trigonal ordered Hf0.5Ti1.5SiC3 in P3m1, no. 156 / DFT (PBEsol) / formation energy: -0.1 eV/atom
CsRb2TlCl4 in I4/mmm / TASK / computed band-gap energy: 5.9 eV
orthorhombic PbGe2Si5 in Pmm2, no. 25 / DFT-LDA / computed band-gap energy: 0.0 eV
1T-tantalum diselenide in P-3m1, no. 164, uniaxial strain ∥ [1-100]: -2% / rVV10 / average volume per atom: 22 A^3/atom; vs measured: unstrained TaSe2 (P63/mmc): volume = 21.58 Å³/atom (diffraction)